First-principles data

* Na2KAlF6 [Fm-3m]: GW (G₀W₀@PBE) calculated band gap Eg 9.40 eV
* rutile nickel difluoride: HSE06 calculated band gap Eg 5.98 eV [experiment: band gap = 9.0 eV]
* Co1 Fe2 Pt1 [Amm2], +3% [001] uniaxial strain: LDA calculated band gap Eg 0.00 eV
* Co1 Fe3 Ni8 [P2/m], +1.5% [001] uniaxial strain: PBE calculated band gap Eg 0.00 eV
* Sn2GeSiO8 [C2], -3% uniaxial strain along [100]: HSE06@PBE calculated band gap Eg 4.37 eV
* rutile-type silicon dioxide: r2SCAN+rVV10 calculated band gap Eg 5.94 eV [experiment: optical gap = 8.75 eV (single crystal, 290 K, optical absorption threshold)]
* GeBiSbTe4 [I-4m2]: HSE03 (remark: doubtful: the step to a band edge, which was taken from another method's bands, may not hold here) calculated band gap Eg 0.22 eV [experiment: GeBiSbTe4 (trigonal, R-3m): band gap = 0.2 eV]
* Bi3 In3 Sb1 Tl1 [Amm2], (001) biaxial strain, ε = +3%: PBEsol calculated band gap Eg 0.00 eV
* C15 ZrV2 [Fd-3m], (110) biaxial strain, ε∥ = +1%, ε⊥ = 0: SCAN calculated band gap Eg 0.00 eV [experiment: unstrained ZrV2 (Fd-3m): band gap = 0 eV (a metal, no gap)]
* Zr2Mo2C3Si [P63mc], -2% uniaxial strain along [0001]: PBEsol calculated band gap Eg 0.00 eV
* Al1 Au1 Mo2 O8 [P2]: PBE calculated band gap Eg 0.50 eV
* In1 N4 Sc2 Y1 [I-4m2]: GW (G₀W₀@PBE) calculated band gap Eg 1.55 eV
* SrI2 [Fm-3m], +1.5% biaxial strain in the (001) plane: PBE calculated band gap Eg 3.11 eV
* cesium auride [Pm-3m]: PBE0 calculated band gap Eg 1.70 eV [experiment: optical gap = 2.6 eV (optical absorption)]
* Li2 Nb1 O6 Ta1 [R-3], -2% [1-100] uniaxial strain: HSE06@PBE calculated band gap Eg 4.82 eV
* Ba1 Cl1 F1 [F-43m]: AM05 calculated band gap Eg 6.25 eV